Calculated properties

When MoS₂Se₂Ta (P-6m2, No. 187) is calculated with DFT (LDA) (remark: doubtful: it includes the strain energy of another functional's geometry), the E_form is -0.99 eV per atom.

When NbO₄Ti (Cmmm, No. 65) is calculated with DFT-PBE, the density of states within about 0.2 eV of the Fermi energy is 0.601 states/eV per atom and the relative energy E_rel (reference: Pmn21 structure) is 1.19 meV/atom.

We ran DFT-r2SCAN on AuNi₂Sn (P4/mmm, No. 123) and found that its volume per atom is 14.4 A^3/atom.

When CuSe (P6₃/mmc, No. 194) is calculated with PBE+D3(BJ), the volume per atom is 16.4 A^3/atom.

Experiment gives BaO3Ti (P4mm) a formation enthalpy of -397.6 kcal/mol (298 K). We ran SevenNet-l3i5+D3(BJ) (machine-learned potential) on orthorhombic perovskite BaO₃Ti and found that its E_form is -3.18 eV per atom.

When N₂Sr₂Zn (I4/mmm, No. 139) is calculated with GW (G0W0@PBE), the calculated Eg (direct) is 1.680 eV.

We ran DFT-PBEsol on Co3Pd (C2/m) and found that its net magnetization is 1.38 μB per atom.

We ran DFT-PBEsol on BiGaN2 (R-3m) and found that its density of states within about 0.2 eV of the Fermi energy is 0.079 states/eV per atom.

Measurements on N4Si3 (β, P63/m) at ambient pressure find a = 7.604, c = 2.908 Å and a density of 3200 kg/m³. We ran DFT-PBEsol on beta-N₄Si₃ (external pressure of 16 GPa) and found that its lattice parameter along the a axis is 7.472 Å, its c lattice constant is 2.859 Å, its density ρ is 3.370 g/cm³, its ⟨dNN⟩ is 1.704 Å, its minimum first-shell distance around Si is 1.701 Å and its longest Si–neighbour distance in the first coordination sphere is 1.711 Å.

We ran RPBE on GePbSi (Imma, No. 74) (cell parameters taken from SnGeSi) and found that its density of states within about 0.2 eV of the Fermi energy is 0.173 states/eV per atom.

Experimentally, BaMnSb2 (I4/mmm) has an ordered moment of 3.95 μB (for Mn, at 4 K, by neutron diffraction, on a single crystal). When BaMnSb₂ (I4/mmm, No. 139) is calculated with DFT-PBE (remark: not the ground state), the density of states within about 0.2 eV of the Fermi energy is 0.765 states/eV per atom, the spin polarization near the Fermi level is -21.08 % and the maximum site-projected spin moment is 3.858 Bohr magnetons.

When AlB₃N₄ (R3m, No. 160) (external pressure of 4.5 GPa) is calculated with DFT-PBE, the electron effective mass is 0.46 mₑ.

We ran LAK on AgCuAu (I4mm) and found that its density of states within about 0.2 eV of the Fermi energy is 0.272 states/eV per atom.

When ScSn₂V (Pmn2₁, No. 31) (spin-paired calculation) is calculated with DFT-PBE (remark: doubtful: it includes the strain energy of another functional's geometry), the energy relative to the ferromagnetically initialized configuration is 131.9 meV per V atom.

We ran MS2 on Mg10AlAs (Amm2) and found that its calculated VBM–CBM gap is 0.00 eV.

When Al₂La₃O₉Ti (Cmmm, No. 65) is calculated with SevenNet-0 (machine-learned potential), the incompressibility is 175 GPa.

When 1T-Se₂Sn (under uniaxial strain of -2.25% in the [0001] direction, other dimensions fixed) is calculated with MACE-MPA-0+D3(BJ) (machine-learned potential) (remark: without LO-TO splitting), the highest optical phonon frequency at Γ is 212 cm-1.

We ran MACE-MPA-0 (machine-learned potential) on O₂PbSeTi (P4/mmm, No. 123) and found that its volume per atom is 16.7 A^3/atom.

When Mg₃O₄Sn (Cmmm, No. 65) (cell parameters taken from Mg₃ZnO₄) is calculated with DFT-PBE, the ⟨dNN⟩ is 2.060 Å and the average of the 6 shortest interatomic distances from the Sn site is 2.296 Å.

When SnGe2O6 (C222) (on the lattice of SnSi2O6) is calculated with HSE06@PBE, the calculated VBM–CBM gap is 4.60 eV.

When Ga2NP (P-4m2) is calculated with DFT (LDA), the volume per atom is 15.0 A^3/atom.

We ran GW (G0W0@PBE) on BrClLiNa (R3m, No. 160) (external pressure of 1.5 GPa) and found that its calculated VBM–CBM gap is 7.16 eV.

When GeS (R3m, No. 160) (+2% strain applied along the [0001] axis) is calculated with MACE-MPA-0 (machine-learned potential), the E_strain is 0.525 meV/atom and the uniaxial stress σ (positive in tension) is 0.440 GPa.

When orthorhombic N₂SnZn (Pna2₁, No. 33) is calculated with HSE03, the calculated VBM–CBM gap is 1.15 eV.

When AlInP₂Sn₄ (P-6m2, No. 187) is calculated with vdW-DF2 (remark: doubtful), the density of states at the Fermi level is 0.506 states/eV per atom.

We ran DFT-PBE on Hf3ZrO8 (P-42m) (-1.5% biaxial strain in the (001) plane) and found that its volume per atom is 11.2 A^3/atom.

We ran DFT-PBEsol on InGa3Sb3As (P3m1) and found that its volume per atom is 28.6 A^3/atom.

When AlGaInP₃ (P3m1, No. 156) is calculated with PBE0, the calculated Eg (direct) is 2.720 eV.

In experiments on unstrained SZn (10-layer polytype, P63mc), the volume is 19.76 Å³/atom (diffraction). When 10H-SZn (P6₃mc, No. 186) (biaxial ε∥ = +0.5%, (0001) plane) is calculated with DFT-PBEsol, the volume per atom is 19.4 A^3/atom.

When Bi₂CuSn (Pm, No. 6) is calculated with DFT-PBEsol, the E_form is 0.11 eV per atom.

When HfSiC2 (R3m) is calculated with PET-OMAD-S (machine-learned potential) (remark: doubtful: the cell is unstable against strain in DFT), the second-order elastic constant C44 is 21.16 GPa and the ν (Hill average) is 0.353.

When Pt3Ni4Ge3Si (P3m1) (+1.6% biaxial strain in the (0001) plane) is calculated with DFT-r2SCAN, the volume per atom is 14.3 A^3/atom.